When unstrained YTaO4 (C2/c) is measured, the optical gap is 5.0 eV (single crystal, absorption edge from Tauc plots of polarized transmittance). r2SCAN+SOC predicts that M'-type YTaO4 (-1.5% biaxial (010) strain at constant perpendicular cell length) has a computed smallest direct gap of 4.966 eV.
DFT-PBEsol gives PtTeSe (Pmn21) a volume of 22.8 Å³ per atom.
PET-MAD-S 1.6 (machine-learned potential) predicts that MgIn2GeN4 (I-42m) has a lowest optical phonon at the zone centre (negative if imaginary) of 142.9 cm⁻¹.
DFT-HSE06 predicts that Hf2ZrC3 (I4/mmm) has a density of states within about 0.2 eV of the Fermi level of 0.090 states/eV per atom.
DFT-HSE06 gives AuZnIn2 (P6_3/mmc) a density of states within about 0.2 eV of the Fermi level of 0.309 states/eV per atom.
DFT-r2SCAN gives SrAu2CuGe (Imm2) a volume of 20.9 Å³ per atom.
DFT-PBEsol predicts that ZnInF6 (R-3) (+5.4% shear, axes [0001] and [1-100]) has a lowest optical phonon at the zone centre (negative if imaginary) of 88.05 cm⁻¹.
DFT-HSE06 predicts that Mg2ZnSe2Te (I-4m2) has a computed smallest direct gap of 2.598 eV and a hole mass (harmonic mean over directions) of 0.673 m_e.
DFT-PBEsol predicts that La2GaNiB2N2 (P-4m2) (remark: without LO-TO splitting) has a top optical phonon of 1010 cm⁻¹.
vdW-DF3-opt2 gives Ba2ReH7 (Cm) (+1.6% isotropic strain within the (001) plane) an energy relative to the unstrained cell of 1.607 meV/atom and a mean in-plane stress, positive in tension of 1.200 GPa.
DFT-PBEsol gives Li5BiF8 (C2/m) (remark: doubtful: it relaxed to a cell whose proportions differ from the given one's by over 8%) a bulk modulus of 48 GPa.
DFT-PBEsol predicts that Pb3Hf2ZrO9 (P3m1) (remark: without LO-TO splitting) has a top optical phonon of 781 cm⁻¹.
DFT-r2SCAN predicts that LaRh2B2O (I4/mmm) (+1.5% shear strain between [110] and [001]) has a lowest optical phonon at the zone centre (negative if imaginary) of 113.3 cm⁻¹.
DFT-HSE06 gives Cd2ZnS3 (P63mc) a volume of 23.6 Å³ per atom.
DFT-r2SCAN gives Ni3Pb (P6_3/mmc) a density of states within about 0.2 eV of the Fermi level of 0.668 states/eV per atom.
vdW-DF3-opt2 gives VRh2Ir (Ama2) a density of states within about 0.2 eV of the Fermi level of 0.566 states/eV per atom.